When trigonal Ba$_2$CaPb$_3$O$_9$ [P$\bar{3}$m1] is calculated with SCAN (remark: doubtful: it includes the strain energy of another functional's geometry), the heat of formation is -1.8 eV/atom.

As measured, GaAl2N3 (alloy, P63mc) has a band gap of 4.87 eV (film, optical transmittance and reflectance). We ran HSE06@PBE on trigonal GaAl$_2$N$_3$ [P3m1] (P3m1 atomic arrangement with 33% mixed pairs) and found that its calculated VBM–CBM gap is 4.7 eV.

We ran rev-vdW-DF2 on Pt3Cd3Ga2 [Pmm2] (+1.6% uniaxial strain along [001]) and found that its mean density of states in a window of roughly ±0.2 eV centred on E$_F$ is 0.334 states/eV per atom.

When cubic gallium bismide [F$\bar{4}$3m] (lattice fixed to that of GaSb) is calculated with PW91 (remark: doubtful), the mean density of states in a window of roughly ±0.2 eV centred on E$_F$ is 0.066 states/eV per atom.